First-principles data

With DFT (r2SCAN), we obtain for tetragonal Al3 Co4 Ti1 [No. 139] (at 9 GPa) a net spin moment of 0.16 μB/atom.
Calculations on trigonal Br6 Cd1 Sn2 [No. 162] with DFT-LDA yield a G_Hill of 9.62 GPa, a polycrystalline Young's modulus (Hill) of 25.86 GPa, a second-order elastic constant C11 of 44.97 GPa, a second-order elastic constant C12 of 20.04 GPa and a second-order elastic constant C13 of 21.60 GPa.
Calculations on cubic Ca1 I6 K2 Pb1 [No. 225] with DFT (PBEsol) yield an average electron effective mass of 0.32 m₀.
Calculations on tetragonal C4 Co1 Hg1 N4 Se4 [No. 82] (+0.8% biaxial strain in the (001) plane) with DFT-LDA yield a net spin moment of 0.21 μB/atom.
Calculations on trigonal Cd1 S1 Se5 Zn5 [No. 156] (-2.4% uniaxial strain along [11-20], other dimensions held) with DFT (PBEsol) yield a calculated band gap of 1.16 eV.
With HSEsol, we obtain for Pt4MgGa5 [Cm] (+2% uniaxial strain along [001], other dimensions held) a calculated band gap of 0.00 eV.
Calculations on rhombohedral H6 Pb1 Sr1 [No. 148] with DFT (r2SCAN) yield a mean density of states in a window of roughly ±0.2 eV centred on E_F of 0.059 states/eV per atom, a G_Hill of 19.73 GPa, a polycrystalline Young's modulus (Hill) of 48.84 GPa, a second-order elastic constant C11 of 60.78 GPa, a second-order elastic constant C12 of 10.79 GPa and a second-order elastic constant C13 of 8.32 GPa.
With rVV10, we obtain for orthorhombic C2 N2 Te3 [No. 62] (+3.6% biaxial strain in the (100) plane) an average electron effective mass of 0.60 m₀.
With hybrid DFT (HSE06), we obtain for rhombohedral Br6 Rb1 Ta1 [No. 166] (on the lattice of RbTaCl6) a calculated band gap of 2.49 eV.
With CHGNet 0.3.0 (machine-learned potential), we obtain for trigonal C5 Nb1 Si3 Ti1 [No. 156] (-0.5% uniaxial strain along [0001]) a volume of 11.6 Å³/atom.
With r2SCAN0, we obtain for Rb2SnClBr5 [I4mm] an optical absorption threshold at 10 per micron of 4.758 eV, an optical reflectivity at a wavelength of 589 nm of 7.784 %, a real refractive index (589 nm) of 1.774, an extinction coefficient at 589 nm of 0.000, a real refractive index (193 nm) of 1.977 and an extinction coefficient at 193 nm of 0.031.
With hybrid DFT (HSE06), we obtain for trigonal Mn1 Mo1 Te4 [No. 164] a maximum site-projected spin moment of 3.897 μ_B.
With SOGGA, we obtain for InAl5As4Bi2 [P3m1] a mean density of states in a window of roughly ±0.4 eV centred on E_F of 0.184 states/eV per atom, a G_Hill of 18.21 GPa, a polycrystalline Young's modulus (Hill) of 49.41 GPa, a second-order elastic constant C11 of 82.51 GPa, a second-order elastic constant C12 of 42.47 GPa and a second-order elastic constant C13 of 41.97 GPa.
Calculations on chalcopyrite CdSiAs2 with SCAN yield a median photon energy of the optical transitions of 3.762 eV.
With DFT (r2SCAN), we obtain for triclinic Au8 Bi1 In2 [No. 2] (+1.6% biaxial strain in the (100) plane, other dimensions held) an average nearest-neighbour interatomic distance of 2.885 Å, a shortest center-to-vertex distance in the Au coordination polyhedron of 2.797 Å and a maximum first-shell Au–neighbour separation r_max of 3.288 Å.
With DFT (PBEsol), we obtain for tetragonal Ag1 Cu5 Ta2 Ti2 [No. 99] an E_form of 0.03 eV/atom.
Calculations on rhombohedral Bi2 Ca1 Sn2 [No. 166] (-3% biaxial strain in the (10-10) plane, other dimensions held) with DFT-LDA yield a mean density of states in a window of roughly ±0.2 eV centred on E_F of 0.090 states/eV per atom, an E_strain of 18.28 meV/atom and an average of the two in-plane principal stresses (tension taken as positive) of -3.478 GPa.
Calculations on tetragonal Co4 Mn3 Pt1 [No. 115] (+1.5% shear strain between [100] and [001]) with SevenNet-0 (machine-learned potential) yield an E_strain of 0.533 meV/atom and a τ of 0.949 GPa.
Calculations on A15 Ta3Sb with DFT (r2SCAN) yield a calculated band gap of 0.00 eV. Experimentally, it has a band gap of 0 eV (a metal, no gap).
Calculations on In3Al2As5 [C2/m] with DFT (r2SCAN) yield a calculated density of 6.089 g cm⁻³, an average nearest-neighbour interatomic distance of 2.693 Å, an a-axis lattice constant of 13.02 Å, a cell length b of 3.881 Å, a unit cell dimension c of 9.654 Å and a conventional unit-cell parameter β of 120.2 deg.
Calculations on cubic Al1 Au1 [No. 198] with EAM (force field) yield a volume of 17.5 Å³/atom.
Calculations on tetragonal Ba2 Co1 N1 Pt1 [No. 123] (at 4 GPa) with MACE-MPA-0 (machine-learned potential) yield a volume of 21.8 Å³/atom.
Calculations on orthorhombic Cu2 S4 Sn1 Zn1 [No. 40] with MS-B86bl (remark: doubtful: it includes the strain energy of another functional's geometry) yield an E_form of -0.27 eV/atom. In experiments on Cu2 S4 Sn1 Zn1 (I-4), the formation enthalpy is -468 kJ/mol (at 298 K, by reaction calorimetry from simple sulphides).
Calculations on trigonal Cl6 Mg1 Ti1 [No. 147] with HISS yield an average electron effective mass of 3.09 m₀.